* tetragonal rutile SnO$_2$: revPBE+D3 (remark: of the electrons alone, at long wavelengths) refractive index 2.16, birefringence magnitude 0.0719 [measured: refractive index = 2 (rutile, approximate), size of the birefringence = 0.1 (cassiterite, single crystal, natural gem)]
* NdAlO$_3$ perovskite [R$\bar{3}$c, No. 167]: revPBE+D3 (remark: of the electrons alone, at long wavelengths) refractive index 2.13, birefringence magnitude 0.0305
* BaY$_2$ZnO$_5$ [Pnma, No. 62]: HSE06 (remark: of the electrons alone, at long wavelengths) refractive index 1.99, birefringence magnitude 0.0173
* cubic double perovskite Ba$_2$YTaO$_6$, based on the r²SCAN-rVV10 crystal structure: r2SCAN (remark: of the electrons alone, at long wavelengths) refractive index 2.06, birefringence magnitude 0.000
* kyawthuite (BiSbO4) [C2/c]: PBE (remark: of the electrons alone, at long wavelengths) refractive index 2.35, birefringence magnitude 0.159
* monoclinic ZnWO$_4$: r2SCANh (remark: of the electrons alone, at long wavelengths) refractive index 2.15, birefringence magnitude 0.148 [measured: refractive index = 2.19 (single crystal, at 633 nm)]
* layered perovskite Sr$_2$Nb$_2$O$_7$ [Cmc2$_1$, No. 36]: r2SCANh (remark: of the electrons alone, at long wavelengths) refractive index 2.04, birefringence magnitude 0.111 [measured: refractive index = 2.06 (at 589 nm, least principal value)]
* olivine LiMnPO$_4$, at the r2SCAN geometry: HSE06 (remark: on the structure from r²SCAN, of the electrons alone, at long wavelengths) refractive index 1.67, birefringence magnitude 0.0139 [measured: refractive index = 1.663 (at 589 nm, least principal value), size of the birefringence = 0.014 (lithiophilite, at 589 nm, approximate maximum birefringence)]
* Ba2TbNbO6 [I4/m]: HSEsol (remark: of the electrons alone, at long wavelengths) refractive index 2.07, birefringence magnitude 0.0150
* chalcopyrite ZnSnP$_2$ [I$\bar{4}$2d, No. 122]: PBE (remark: of the electrons alone, at long wavelengths) refractive index 3.54, birefringence magnitude 0.00601
* monoclinic GaTe [C2/m, No. 12]: r2SCANh (remark: of the electrons alone, at long wavelengths) refractive index 2.72, birefringence magnitude 0.526
* scheelite LiGdF$_4$, at the r2SCAN geometry: r2SCAN with independent particles and r2SCAN's gap, at long wavelengths refractive index 1.56, birefringence magnitude 0.0179
* B4 ZnO: B3LYP (remark: of the electrons alone, at long wavelengths) refractive index 1.94, birefringence magnitude 0.0151 [measured: refractive index = 2.029 (at 589 nm), size of the birefringence = 0.016 (zincite, at 589 nm, natural crystal, 99.63% ZnO)]
* Li$_2$SO$_4$·H$_2$O [P2$_1$, No. 4]: PBE0 (remark: of the electrons alone, at long wavelengths) refractive index 1.46, birefringence magnitude 0.0275 [measured: refractive index = 1.488 (at 589 nm, greatest principal value, sodium D line), size of the birefringence = 0.025 (single crystal, at 532 nm)]
* perovskite NdScO$_3$: revPBE (remark: of the electrons alone, at long wavelengths) refractive index 2.21, birefringence magnitude 0.0620 [measured: NdScO3 (Pnma): refractive index = 2.15 (film, ellipsometry at 400 nm)]
* ZnTa2O6 [P42/mnm]: LDA (remark: of the electrons alone, at long wavelengths) refractive index 2.38, birefringence magnitude 0.0821